First-principles data

Experimentally, IrAs2 (P21/c) has a = 6.055, b = 6.072, c = 6.159 Å (powder, on the paper's own axes).
Task: estimate the r²SCAN-L result for iridarsenite (IrAs₂) (space group P2₁/c).
Answer: length of lattice vector a 6.131 Å, unit cell dimension b 6.140 Å, c lattice constant 6.231 Å and β 112.88 deg

In experiments on TbPO4 (I41/amd), the formation enthalpy is -1969 kJ/mol (powder, 298.15 K, oxide-melt solution calorimetry).
Task: estimate the vdW-DF3-opt2 result for tetragonal TbPO₄.
Answer: heat of formation -3.21 eV/atom

When Cu2ZnSnSe4 (I-4) is measured, the band gap is 1.0 eV.
Task: estimate the OFR2 result for Cu₂ZnSnSe₄ (space group I4̄2m).
Answer: calculated bandgap 0.00 eV

Measurements on Fe3O4 (Fd-3m) find a bulk modulus of 186 GPa (magnetite, K' fixed at 4, high-pressure X-ray diffraction).
Task: estimate the revPBE result for magnetite (Fe₃O₄) (space group Fd3̄m).
Answer: K0 159 GPa